Computed values

At the PET-OMat-S (machine-learned potential) level, Al3GaN4 (Pm-3m) (at 6 GPa) (remark: without LO-TO splitting) shows an ω_max(Γ) of 680 cm-1.
According to PBE, CuPt-ordered InGaSb2 (-2.25% biaxial strain in the (0001) plane) (remark: without LO-TO splitting) has an ω_max(Γ) of 201 cm-1.
According to PBEsol, trigonal ScAlN2 (No. 156) (on the lattice of InAlN2) (remark: without LO-TO splitting) has an ω_max(Γ) of 629 cm-1.
At the PET-OMat-S (machine-learned potential) level, cubic MnCoAlSi (No. 216) (-0.75% uniaxial strain along [111]) (remark: without LO-TO splitting) shows an ω_max(Γ) of 370 cm-1.
According to PBE, rock-salt InN (at 12 GPa) (remark: without LO-TO splitting) has an ω_max(Γ) of 310 cm-1. In the lab, InN (F-43m) shows a highest zone-centre phonon of 457 cm⁻¹ (film, Raman scattering).
At the PBEsol level, monoclinic Ge3Si (No. 12) (-2% biaxial strain in the (001) plane) (remark: without LO-TO splitting) shows an ω_max(Γ) of 478 cm-1.
At the PET-OMAD-S (machine-learned potential) level, trigonal Cd2HgS3 (No. 156) (+2% biaxial strain in the (0001) plane, other dimensions held) (remark: without LO-TO splitting) shows an ω_max(Γ) of 274 cm-1.
According to PBE, a 2D form of ZrS2 (on the lattice of TaS2) (remark: without LO-TO splitting) has an ω_max(Γ) of 387 cm-1.